{"compound": "ScB2YN4", "space_group": "Pmm2", "method": "r2SCAN50", "calculated minimum vertical band gap [eV]": 4.219}
{"compound": "CsLuCl2Br2", "space_group": "R3m", "system": "at 1.5 GPa", "method": "AM05", "calculated minimum vertical band gap [eV]": 4.388}
{"compound": "Al4ZrGeS10", "space_group": "Amm2", "method": "MN12-SX", "calculated minimum vertical band gap [eV]": 1.409}
{"compound": "C5H8F4N2O", "space_group": "#15", "system": "P = 1.5 GPa", "method": "GLLB-SC", "calculated minimum vertical band gap [eV]": 7.015}
{"compound": "Al4GaN8Sc3", "space_group": "#8", "system": "biaxially strained by +2% in the (010) plane, cell otherwise fixed", "method": "r2SCAN", "calculated minimum vertical band gap [eV]": 3.554}
{"compound": "pseudocubic cadmium indium selenide", "method": "B3LYP", "calculated minimum vertical band gap [eV]": 1.883, "measured": "smallest direct gap 1.73 eV (α, absorption edge)"}
{"compound": "C18H10Br2N2O4", "space_group": "#14", "system": "P = 2 GPa", "method": "LDA", "calculated minimum vertical band gap [eV]": 0.334}
{"compound": "AlInNa2Se4", "space_group": "#82", "method": "PBEsol", "calculated minimum vertical band gap [eV]": 1.898}
{"compound": "Ca3Al3Si2NbO14", "space_group": "P321", "method": "WC", "calculated minimum vertical band gap [eV]": 3.951}
{"compound": "MgO16P4Sn2Zn", "space_group": "#12", "system": "(001)-plane biaxial strain: -1.5%", "method": "PBEsol", "calculated minimum vertical band gap [eV]": 3.042}
{"compound": "Cd6SSeTe8Zn4", "space_group": "#1", "system": "(001)-plane biaxial strain: -1%", "method": "HSE06", "calculated minimum vertical band gap [eV]": 1.642}
{"compound": "tantalum pentoxide", "space_group": "#12", "method": "r2SCAN", "remark": "doubtful: it relaxed to a cell whose proportions differ from the given one's by over 8%", "calculated minimum vertical band gap [eV]": 3.755, "measured": "Ta2O5 (Amm2): band gap 4.0 eV (powder, diffuse reflectance)"}
{"compound": "Al3GaIn3P7", "space_group": "#160", "method": "HSE06", "calculated minimum vertical band gap [eV]": 2.032}
{"compound": "C40 chromium disilicide", "system": "under uniaxial strain of +1% in the [11-20] direction", "method": "HSE06", "calculated minimum vertical band gap [eV]": 1.618, "elastic strain energy [meV per atom]": 1.408, "uniaxial stress (tension positive) [GPa]": 4.101, "measured": "unstrained CrSi2 (P6222): smallest direct gap 0.67 eV (optical absorption)"}
{"compound": "C14H18Br2At2N2", "space_group": "P-1", "method": "B1WC", "calculated minimum vertical band gap [eV]": 3.483}
{"compound": "CuF6Rb", "space_group": "#148", "system": "at the lattice parameters of CsCuF6", "method": "B1WC", "calculated minimum vertical band gap [eV]": 2.458}
{"compound": "F4Nb3O8V", "space_group": "#25", "system": "at the lattice parameters of TaNb3O8F4", "method": "HSE06", "calculated minimum vertical band gap [eV]": 2.969}
{"compound": "PdGa2F8", "space_group": "C2/m", "method": "HSE06", "remark": "doubtful: a missing or small moment may come from starting with too little spin, or none", "calculated minimum vertical band gap [eV]": 2.846}
{"compound": "Mo4SSe3Te4", "space_group": "#8", "method": "HSE06@PBE", "calculated minimum vertical band gap [eV]": 1.365}
{"compound": "C52H32N6", "space_group": "#2", "system": "P = 1 GPa", "method": "DD-RSH-CAM", "calculated minimum vertical band gap [eV]": 3.620}
{"compound": "C14H12N2S4", "space_group": "#2", "method": "SCAN0", "calculated minimum vertical band gap [eV]": 2.494}
{"compound": "Li8SnPbO8", "space_group": "Amm2", "system": "on the lattice of Li8SnGeO8", "method": "evGW0@PBEsol", "calculated minimum vertical band gap [eV]": 4.274}
{"compound": "I3InK", "space_group": "#148", "method": "DD-PBE0", "calculated minimum vertical band gap [eV]": 1.814}
{"compound": "RbKSrCr2O8", "space_group": "R3m", "method": "r2SCAN+rVV10", "calculated minimum vertical band gap [eV]": 3.322}
{"compound": "RhSbS", "space_group": "Pmn21", "system": "+1.5% uniaxial strain along [100]", "method": "HSEsol", "calculated minimum vertical band gap [eV]": 1.500}
{"compound": "Mg2PbSe2Te", "space_group": "#71", "method": "HSE06", "calculated minimum vertical band gap [eV]": 1.875, "mh* (harmonic average over directions) [m0]": 0.148}
{"compound": "hydrogen bromide phase III", "system": "(001)-plane biaxial strain: -2.4%", "method": "HSE06@PBE", "calculated minimum vertical band gap [eV]": 5.799}
{"compound": "C34H16", "space_group": "#14", "system": "(001)-plane biaxial strain: -0.75%", "method": "HSE06+D3", "calculated minimum vertical band gap [eV]": 2.037, "mh* (harmonic average over directions) [m0]": 2.797}
{"compound": "potassium niobate", "space_group": "#221", "method": "HISS", "calculated minimum vertical band gap [eV]": 4.308, "median optical transition energy [eV]": 7.564}
{"compound": "Ge3ZrO8", "space_group": "P-42m", "method": "HSE06", "calculated minimum vertical band gap [eV]": 3.527}
{"compound": "Ba6O8Sn", "space_group": "#225", "system": "(001)-plane biaxial strain: +1.5%", "method": "HSE06", "calculated minimum vertical band gap [eV]": 2.823, "mean in-plane stress σ∥ (positive = tensile) [GPa]": 2.000}
{"compound": "ordered Si0.375Ge0.625O2", "space_group": "#1", "method": "HSE12", "calculated minimum vertical band gap [eV]": 6.657}